K3B6O10Cl (R3m): theory against experiment

Volume
- calculated, MS2: 12.96 Å³/atom
- calculated, PBE: 13.53 Å³/atom
- calculated, r2SCAN: 12.98 Å³/atom
- calculated, LDA: 12.39 Å³/atom
- calculated, vdW-DF-cx: 13.04 Å³/atom
- calculated, BEEF-vdW: 13.59 Å³/atom
- calculated, PBEsol: 13.02 Å³/atom
- calculated, HSE06: 13.13 Å³/atom
- calculated, rVV10: 13.1 Å³/atom
- calculated, revTPSS: 13.32 Å³/atom
- calculated, r2SCAN0: 12.8 Å³/atom
- calculated, vdW-DF3-opt2: 12.92 Å³/atom
- calculated, BLYP: 13.86 Å³/atom
- calculated, SCAN: 12.84 Å³/atom
- expt.: 12.99 Å³/atom (296 K, diffraction)
- expt.: 12.91 Å³/atom (293 K, diffraction)

Lattice constant c
- calculated, rVV10: 8.851 Å
- calculated, PBE0: 8.973 Å
- calculated, PBE: 9.069 Å
- calculated, LDA: 8.692 Å
- calculated, r2SCAN+rVV10: 8.748 Å
- calculated, HSE06: 8.97 Å
- calculated, SCAN: 8.824 Å
- calculated, optB88-vdW: 8.826 Å
- calculated, BEEF-vdW: 9.041 Å
- calculated, revPBE: 9.252 Å
- calculated, PBE+D3: 8.893 Å
- calculated, r2SCAN: 8.864 Å
- calculated, r2SCAN+D3: 8.781 Å
- calculated, PBEsol: 8.9 Å
- expt.: 8.864 Å (296 K, diffraction)
- expt.: 8.836 Å (293 K, diffraction)

Density
- calculated, r2SCAN: 2.42 g/cm³
- calculated, PBE: 2.32 g/cm³
- calculated, r2SCANh: 2.43 g/cm³
- expt.: 2.428 g/cm³ (calculated from X-ray cell, X-ray diffraction)